Simulation summary

Q: What does DFT (PBEsol) give for Ba2CoZnS4 [P4/mmm] (remark: doubtful)?
A: The net spin moment is 0.20 μ_B/atom.

Task: estimate the GW (G₀W₀@PBE) result for zinc-blende BP [F-43m] (+3% uniaxial strain along [111], other dimensions held).
Answer: calculated energy gap 1.89 eV
In experiments on unstrained BP (zinc blende, F-43m), the band gap is 2.0 eV.

Q: What does r2SCAN meta-GGA give for tetragonal HfO2 [P4_2/nmc, #137]?
A: The frequency of the lowest Γ-point optical mode (negative values denote imaginary frequencies) is 66.36 cm-1.

Task: estimate the DFT (PBEsol) result for rhombohedral NaLuO2 [R-3m, #166].
Answer: average volume per atom 13.0 A^3/atom

Task: estimate the revPBE result for tetragonal ScZn2 [I4_1/amd, #141].
Answer: N(E) within ~0.4 eV of E_F 0.643 states/eV per atom

Q: What does vdW-DF-cx give for rhombohedral GeAs2S2Te2 [R3m, #160]?
A: The calculated minimum direct band gap is 0.455 eV.

Q: What does DFT (PBEsol) give for SrAl2SnO6 [R32] (remark: doubtful)?
A: The hole effective mass (harmonic mean over directions) is 2.183 m_e.

Task: estimate the DFT-LDA result for tetragonal Mg2PdZn [P4/mmm, #123].
Answer: N(E) within ~0.2 eV of E_F 0.289 states/eV per atom

Task: estimate the DFT (PBE) result for orthorhombic ZnGeN2 [Pna2_1, #33] (-2% (001) biaxial strain).
Answer: average volume per atom 11.4 A^3/atom
Experimentally, unstrained ZnGeN2 (Pna21) has a volume of 11.40 Å³/atom (diffraction).

Q: What does HSE06 hybrid DFT give for trigonal SnSiC2 [P3m1, #156]?
A: The calculated energy gap is 1.92 eV.

Task: estimate the PBE0@PBE result for trigonal GaAlN2 [P3m1, #156].
Answer: calculated minimum direct band gap 4.554 eV

Q: What does PBE+D3(BJ) give for In6AlAs4Sb3 [Imm2] (+1% biaxial strain in the (001) plane, other dimensions held)?
A: The elastic strain energy is 2.045 meV/atom and the mean in-plane stress (negative in compression) is 1.052 GPa.

Task: estimate the DFT (PBEsol) result for monoclinic CuBeN [P2_1/c, #14].
Answer: frequency of the lowest Γ-point optical mode (negative values denote imaginary frequencies) 73.75 cm-1

Q: What does HSE06 hybrid DFT give for zinc-blende SnS?
A: The calculated minimum direct band gap is 1.103 eV.
As measured, SnS (orthorhombic, Pnma) has a smallest direct gap of 1.3 eV (approximate).

Q: What does DFT (PBEsol) give for monoclinic Rb2CaHfSe4 [C2/m, #12] (under uniaxial strain of +3.6% in the [100] direction)?
A: The lattice constant a is 16.34 angstrom, the unit-cell parameter b is 4.003 angstrom, the cell parameter along the c axis is 7.181 angstrom, the density ρ is 5.074 g/cm³, the mean NN distance is 2.885 angstrom and the minimum first-shell distance around Rb is 3.366 angstrom.

Q: What does DFT (PBE) give for hexagonal Ca2V12As4P3 [P-6, #174]?
A: The largest on-site spin moment is 0.000 μB.

Task: estimate the DFT-LDA result for tetragonal Sr2BiNbO6 [P4/mmm, #123] (remark: doubtful: it includes the strain energy of another functional's geometry).
Answer: E_f -2.71 eV per atom

Task: estimate the DFT (PBEsol) result for trigonal CdSiMoO6 [P312, #149] (under uniaxial strain of +3.6% in the [1-100] direction).
Answer: mean transverse normal strain -1.285 %

Q: What does DFT-LDA give for monoclinic TiIr3O8 [P2/m, #10] (under uniaxial strain of +3% in the [001] direction)?
A: The average volume per atom is 10.4 A^3/atom.

Task: estimate the PBE+U result for β-FeSO4.
Answer: lattice constant a 8.822 angstrom, unit-cell parameter b 6.912 angstrom and cell parameter along the c axis 4.885 angstrom
In experiments on it, a = 8.704, b = 6.801, c = 4.787 Å (293 K, diffraction, on the paper's own axes).

Q: What does r2SCAN meta-GGA give for rhombohedral GaAlSb2 [R3m, #160]?
A: The frequency of the lowest Γ-point optical mode (negative values denote imaginary frequencies) is 49.81 cm-1.

Q: What does r2SCAN meta-GGA give for orthorhombic HfZr2VN4 [Pmm2, #25] (under uniaxial strain of +2.4% in the [010] direction)?
A: The N(E) within ~0.2 eV of E_F is 0.304 states/eV per atom, the spin polarization near the Fermi level is 2.76 % and the largest on-site spin moment is 2.084 μB.

Q: What does rev-vdW-DF2 give for monoclinic WZr2SnTe8 [Pm, #6] (P = 4 GPa)?
A: The average volume per atom is 27.3 A^3/atom.

Task: estimate the DFT (PBEsol) result for tetragonal CrNbN2 [P4/mmm, #123] (ferromagnetically ordered).
Answer: average volume per atom 9.7 A^3/atom